First-principles data

crystal  space group  case  method  calculated band gap E_g [eV]  lab value
4H-tin(IV) sulfide  P6₃mc  -2% uniaxial strain along [11-20]  r2SCAN+D3(BJ)  1.5  unstrained SnS2 (4-layer polytype, P63mc): band gap = 2.22 eV (optical absorption)
C₁₆H₄Cl₄N₄  P1̄  at 1.5 GPa  HSE12s  2.2  -
Zn₃CdTe₄  I4̄2m  -  hybrid DFT (HSE06)  1.9  -
lead(II) sulfide  Amm2  -  hybrid DFT (HSE06)  0.7  PbS (galena, Fm-3m): band gap = 0.4 eV
C₄H₄GaI₃N₂  P1̄  +0.8% biaxial strain in the (001) plane  HSE12s+SOC  3.2  -
MoNiCl₆  R3̄  -  vdW-DF2  0.0  -
CdZn3SnO6  R3m  -  hybrid DFT (HSE06)  1.3  -
Zr₃O  P6₃22  +1% biaxial strain in the (0001) plane  hybrid DFT (HSE06)  0.0  -